Within r²SCAN, Mo3Co2NiSi3 (molybdenum cobalt nickel silicide) (P3m1) (uniaxially strained by -1% along [1-100]) is found to have a volume of 14 Å³/atom.
Within rev-vdW-DF2, GaOBr (Pmmn) is found to have an electron effective mass of 0.26 m_e.
Within r²SCAN, CoPd3 (P4/nmm) is found to have a transverse speed of sound in a polycrystal of 2.252 km/s and an elastic Debye temperature of 313.1 K.
Within r²SCAN, TiSiC2 (Pmm2) is found to have a volume of 11 Å³/atom.
Within optB88-vdW, α-N (Pa-3) is found to have a computed band gap of 7.1 eV. As measured, N2 (Pa-3) has an optical gap of 8.5 eV (film, 6 K, VUV absorption).
ordered Si0.5Ge1.5N2O (P1) (+4.5% biaxial strain parallel to (001), zero out-of-plane strain) was studied in PBEsol (remark: doubtful: two programs disagree under PBEsol), where its energy relative to the unstrained cell equals 42.05 meV/atom.
PtMn (P4/mmm) was studied in MS2, where its magnetic moment equals 0.0 μB/atom.
CuNi2InSb (copper nickel indium antimonide) (P3m1) was studied in PET-OMat-S (machine-learned potential), where its shear modulus (Hill average) equals 44.98 GPa, its Young's modulus (Hill average) equals 118.9 GPa, its elastic constant C11 equals 180.0 GPa, its elastic constant C12 equals 104.9 GPa, its elastic constant C13 equals 62.32 GPa and its elastic constant C33 equals 186.0 GPa.
ordered PbSe0.5S0.5 (P4/mmm) (+1.5% shear, axes [001] and [110]) was studied in LDA, where its energy relative to the unstrained cell equals 0.382 meV/atom and its shear stress equals 0.316 GPa.
CSn4 (I4_1/amd) was studied in HSE06, where its formation energy equals 0.7 eV/atom.
Within HSE06, the Fe-Co-Rh compound Fe5CoRh2 (I4/mmm) ((001) in-plane biaxial strain of -1.5%) is found to have a volume of 13 Å³/atom.
Within rVV10, 1T-NbSe2 (uniaxially strained by +1.2% along [1-100]) is found to have a volume of 23 Å³/atom. As measured, unstrained NbSe2 (P-6m2) has a volume of 22.24 Å³/atom (diffraction).